{"compound": "monoclinic Pb4(BO3)2(SO4)", "space_group": "No. 14", "system": "with r2SCAN cell and atomic positions", "method": "r²SCAN with independent particles and HSE06's gap, where absorption reaches 1 per μm", "remark": "by direct transitions alone, 0.30 eV above the indirect gap", "calculated optical gap [eV]": 4.51, "experimental value": "band gap 4.03 eV (monoclinic)"}
{"compound": "Li2MoO3(TeO3)", "space_group": "P21/c", "method": "rev-vdW-DF2", "volume [Å³ per atom]": 12, "experimental value": "volume 12.17 Å³/atom (293 K, diffraction)"}